First-principles data

Compound; Space group; Case; experiment; Method; Remark; Result
hexagonal Mn5Ga3; P63/mcm, #193; -; -; DFT (PBE); -; volume 14.0 A^3/atom
tetragonal NbMo; P4/mmm, #123; on the lattice of NbRh; -; DFT (PBEsol); -; "density of states N(E) averaged over approximately EF ± 0.2 eV 1.281 states/eV per atom; Fermi velocity averaged over the Fermi surface 4.692 10⁵ m/s; ħω_p (directional average) 8.488 eV; Drude plasma frequency for light polarized in the basal plane 8.697 eV; c-axis unscreened plasma energy 8.054 eV; ρ0λ averaged over transport directions 4.348 10⁻¹⁶ Ω m²"
rhombohedral silver nitrate; R-3c, #167; on the lattice of NaNO3; -; MACE-MPA-0 (machine-learned potential); -; lowest ω_opt(Γ) (< 0 if imaginary) -30.09 cm^-1
SnSiO4; P-6m2; -; -; DFT (PBEsol); -; theoretical minimum direct energy gap 2.938 eV
rock salt strontium sulfide; Fm-3m, #225; -; volume 27.26 Å³/atom (diffraction); DFT (PBEsol); -; volume 26.7 A^3/atom
tetragonal SrPbNb2O6; P4/mmm, #123; +1% uniaxial strain along [001]; -; DFT (PBEsol); -; density of states N(E) averaged over approximately EF ± 0.2 eV 0.306 states/eV per atom
rhombohedral SnPbSTe; R3m, #160; -; -; rev-vdW-DF2; doubtful: the gap is so narrow that the bands may be crossed or inverted; theoretical minimum direct energy gap 0.141 eV
monoclinic ScTaCl8; P2, #3; -; -; PW91; doubtful: it includes the strain energy of another functional's geometry; formation energy -1.67 eV/atom
tetragonal BST50; P4/mmm, #123; +1.2% biaxial strain in the (100) plane; -; rigid-ion Morse (force field); -; volume 12.6 A^3/atom
orthorhombic La3NbO7; Cmcm, #63; +2.4% uniaxial strain along [100]; unstrained La3NbO7 (Cmcm): volume 15.01 Å³/atom (diffraction); PET-MAD-S 1.6 (machine-learned potential); -; volume 14.9 A^3/atom
SnSi3O8; Pmmm; -1% biaxial strain in the (001) plane; -; rigid-ion Morse (force field); -; volume 9.1 A^3/atom
rhombohedral lithium metaphosphate; R3m, #160; -; -; PBE0@PBE; -; theoretical VBM–CBM gap 5.82 eV
Cd2STe; P4/mmm; -; -; r2SCAN meta-GGA; -; volume 24.4 A^3/atom
MnFePd; I4mm; -; -; PW91; -; magnetic moment 0.00 Bohr magnetons per atom
orthorhombic MgPb; Pmma, #51; -; -; DFT (PBEsol); -; volume 25.2 A^3/atom
CdI2-type hafnium diselenide; -; -; -; PET-MAD-S 1.6+D3(BJ) (machine-learned potential); -; volume 25.1 A^3/atom